First-principles data

RbCuInF₆ in No. 149 by HSEsol => highest spin magnetic moment among all atomic sites 0.783 Bohr magnetons
PtNi₇ in No. 187, ε_[112̄0] = +1.5%, uniaxial by DFT-r2SCAN => density of states N(E) averaged over approximately E_F ± 0.2 eV 1.520 states/eV per atom, spin polarisation in the vicinity of the Fermi level -80.16 %, highest spin magnetic moment among all atomic sites 0.774 Bohr magnetons
Sc2Fe9Ga in P4/mmm by DFT-r2SCAN => magnetic moment 1.71 μ_B/atom
FeTi₂Si₂ in No. 127, +1% isotropic strain within the (100) plane by DFT-r2SCAN (remark: doubtful) => E_strain 1.737 meV/atom, average in-plane stress (tensile positive) 2.429 GPa
Ta₅Al₃ in No. 140 by DFT-r2SCAN => atomic volume 17.0 Å3/atom
Br in Cmce by rev-vdW-DF2 => atomic volume 30.8 Å3/atom [experiment: volume 32.99 Å³/atom (170 K, diffraction)]
AgInSe2 in P42/m, +0.5% uniaxial strain along [100] by DFT-r2SCAN => E_strain 0.015 meV/atom, σ_uniaxial (tensile > 0) 0.046 GPa
TiMoAuAl₅ in No. 25 by DFT-PBEsol => bulk modulus 137 GPa
Mg3RuPd2Si3 in P-62m by DFT-PBEsol => atomic volume 15.0 Å3/atom
Ti₂HfTaC₂N₂ in No. 12 by DFT-PBEsol => enthalpy of formation -1.33 eV per atom
Al₅GaNP₃As₂ in No. 6 by DFT (LDA) (remark: doubtful: it includes the strain energy of another functional's geometry) => enthalpy of formation -0.52 eV per atom
Cu₄ZnCdSi₂S₄Se₄ in No. 1, ε_[010] = +1%, uniaxial by DFT (LDA) => theoretical band-gap energy 0.86 eV